Calculated properties

## TiTaNbC3 (No. 107)
DFT-PBEsol results
V/N: 10.6 Å3/atom

## calcium trisulfide (No. 25), under 2 GPa pressure
DFT-PBEsol results
remark: doubtful: the k-mesh, or the interpolation on it, may be too coarse
first-shell Ca bond distance (max.): 2.851 Å

## TiFeO3 (No. 161)
rSCAN results
density of states N(E) averaged over approximately EF ± 0.2 eV: 0.142 states/eV per atom
degree of spin polarisation around EF: -100 %
largest atomic spin magnetic moment: 3.748 μB
experiment: TiFeO3 (ilmenite, R-3): ordered moment 4 μB (for Fe)

## LiC (No. 142)
DFT-PBEsol results
V/N: 11.5 Å3/atom
experiment: LiC (Immm): volume 11.99 Å³/atom (diffraction)

## Rb3Bi2 (C2/c)
DFT-r2SCAN results
density of states N(E) averaged over approximately EF ± 0.2 eV: 0.948 states/eV per atom

## gamma-CuTi-type TiAg, (110) plane strained biaxially by -0.8%
DFT-PBE results
V/N: 17.5 Å3/atom
experiment: unstrained TiAg (P4/mmm): volume 17.17 Å³/atom (diffraction)

## Cs2O6IBr (No. 8), (001) plane strained biaxially by -1%
DFT-PBEsol results
εs: 6.7

## ScTaPtZn (No. 99)
DFT-r2SCAN results
density of states N(E) averaged over approximately EF ± 0.2 eV: 0.638 states/eV per atom
mean carrier speed at the Fermi energy: 4.055 10⁵ m/s

## LiAlH4 (P-43m), +1.5% biaxial strain in the (110) plane
DFT-PBEsol results
density: 0.967 g/cm³
nearest-neighbor distance averaged over all atoms: 1.669 Å
minimum first-shell coordination distance d_min of Li: 1.855 Å
first-shell Li bond distance (max.): 1.858 Å
perpendicular strain ε⊥ along the (110) normal: -1.535 %
experiment: unstrained LiAlH4 (P21/c): density 917 kg/m³ (298 K)

## β-manganese(IV) oxide
DFT-PBEsol results
remark: not the ground state; doubtful
density of states N(E) averaged over approximately EF ± 0.2 eV: 0.212 states/eV per atom
degree of spin polarisation around EF: 34.40 %

## face-centered tetragonal indium metal
SCAN results
V/N: 26.2 Å3/atom
experiment: volume 26.02 Å³/atom (diffraction)

## GeSiO4 (No. 4)
DFT-PBE results
a: 5.074 Å
b-axis lattice constant: 5.112 Å
c lattice constant: 7.141 Å
density: 2.953 g/cm³
nearest-neighbor distance averaged over all atoms: 1.673 Å
cell angle beta (conventional cell): 90.28 deg